* niobium tungsten sulfide NbW3S8 (P-6m2), -1% equibiaxial strain in (0001): PBE+D3(BJ) unit-cell edge length a 3.156 Å, c-axis lattice parameter 24.15 Å, mass density 7.181 g/cc, nearest-neighbor distance averaged over all atoms 2.414 Å, shortest bond length from Nb to its first coordination sphere 2.436 Å, maximum distance from Nb to its first-shell neighbors 2.436 Å
* CsCl-type NiAl: r2SCAN meta-GGA unit-cell edge length a 2.862 Å, mass density 6.071 g/cc, nearest-neighbor distance averaged over all atoms 2.478 Å; vs measured: a = 2.881 Å (B2), density 5.86 g/cm³
* ordered W0.25Mo0.75 (P2/m), uniaxial [001] strain of +2.4%: r2SCAN meta-GGA unit-cell edge length a 2.718 Å, b lattice parameter 4.440 Å, c-axis lattice parameter 5.360 Å, mass density 12.29 g/cc, nearest-neighbor distance averaged over all atoms 2.718 Å, shortest bond length from W to its first coordination sphere 2.718 Å
* brownmillerite barium indate, uniaxial [001] strain of +1%: GGA-PBE unit-cell edge length a 16.77 Å, b lattice parameter 6.213 Å, c-axis lattice parameter 6.105 Å, mass density 6.100 g/cc, nearest-neighbor distance averaged over all atoms 2.241 Å, shortest bond length from Ba to its first coordination sphere 2.670 Å; vs measured: Ba2In2O5 (Ima2): a = 16.754, b = 6.105, c = 5.973 Å (diffraction, on the paper's own axes)